First-principles data

| Formula | Space group | Case | lab value | Theory | Remark | Result |
|---|---|---|---|---|---|---|
| ordered CoSi0.25Ge0.75 | Pm | using the Pt4SiGe3 cell parameters | - | optB88-vdW | - | density of states within about 0.2 eV of the Fermi energy 0.882 states/eV per atom |
| RuIrSi4 | P4/mmm | +2% (110) biaxial strain | - | WC | - | density of states within about 0.2 eV of the Fermi energy 0.561 states/eV per atom |
| LiGaHf2O6 | P4/mmm | using the LiGaTi2O6 cell parameters | - | PBEsol | - | density of states within about 0.2 eV of the Fermi energy 0.357 states/eV per atom |
| Rh3Si2 | P-3m1 | +1.5% (10-10) biaxial strain | - | PBEsol | - | density of states within about 0.2 eV of the Fermi energy 0.254 states/eV per atom; elastic strain energy 5.797 meV atom⁻¹; mean biaxial stress (tension positive) 4.587 GPa |
| VMnAs | P4/nmm | +0.75% (100) biaxial strain | - | PBEsol | doubtful: the cells may differ in a second way, such as a distortion that only some of them made, so their differences needn't come from the stated change | density of states within about 0.2 eV of the Fermi energy 1.131 states/eV per atom; spin polarization P close to the Fermi level 1.76 %; maximum spin magnetic moment on a single atom 2.289 μB; elastic strain energy 0.111 meV atom⁻¹; mean biaxial stress (tension positive) 0.359 GPa |
| TaWCN | Cm | - | - | SCAN | - | density of states within about 0.2 eV of the Fermi energy 0.086 states/eV per atom |
| alpha-tin | Fd-3m | - | - | revTPSS | doubtful | density of states within about 0.2 eV of the Fermi energy 0.062 states/eV per atom |
| ThCr2Si2-type BaRh2As2 | - | - | - | PBE | - | density of states within about 0.2 eV of the Fermi energy 0.645 states/eV per atom |
| PtCoOSe | R3m | -3.6% (10-10) biaxial strain | - | PBE | - | density of states within about 0.2 eV of the Fermi energy 0.429 states/eV per atom; average v_F 3.203 10⁵ m/s; mean biaxial stress (tension positive) -11.41 GPa |
| triiron aluminide | Fm-3m | using the Fe3Ga cell parameters | unstrained Fe3Al (D03, Fm-3m): ordered moment 1.46 μB (for Fe, Fe1 site) | LDA | - | density of states within about 0.2 eV of the Fermi energy 0.906 states/eV per atom; average v_F 2.491 10⁵ m/s; spin polarization P close to the Fermi level -49.78 %; maximum spin magnetic moment on a single atom 2.397 μB |
| niobium mononitride | P63mc | - | NbN (hexagonal epsilon-NbN, P63/mmc): Poisson's ratio 0.272 (ceramic, 300 K, ultrasonic interferometry); NbN (phase not stated): shear modulus 156 GPa (isotropic average); NbN (ε, hexagonal, P63/mmc): Young's modulus 480 GPa | PBE | - | density of states within about 0.2 eV of the Fermi energy 0.298 states/eV per atom; average v_F 3.185 10⁵ m/s; Hill shear modulus 48.18 GPa; polycrystalline Young's modulus (Hill) 134.9 GPa; E − E(P63/mmc) 360.6 meV atom⁻¹; Poisson's ratio (Hill) 0.400 |
| Fe7Mn | Cmmm | - | - | optB88-vdW | - | density of states within about 0.2 eV of the Fermi energy 1.009 states/eV per atom; spin polarization P close to the Fermi level 45.30 %; maximum spin magnetic moment on a single atom 2.225 μB |
| AgCuAl6 | P-6m2 | at p = 2.5 GPa | - | PBE | - | density of states within about 0.2 eV of the Fermi energy 0.412 states/eV per atom |
| MnNi2SnS6 | Cm | +1.5% (001) biaxial strain | - | rev-vdW-DF2 | - | density of states within about 0.2 eV of the Fermi energy 0.544 states/eV per atom; elastic strain energy 3.886 meV atom⁻¹; mean biaxial stress (tension positive) 2.507 GPa |
| InGaSb2N4 | P3m1 | on the lattice of InGaAl2N4 | - | PBEsol | - | density of states within about 0.2 eV of the Fermi energy 0.192 states/eV per atom |
| ordered PdGe0.5Si0.5 | P21/m | - | - | PBEsol | - | density of states within about 0.2 eV of the Fermi energy 0.306 states/eV per atom |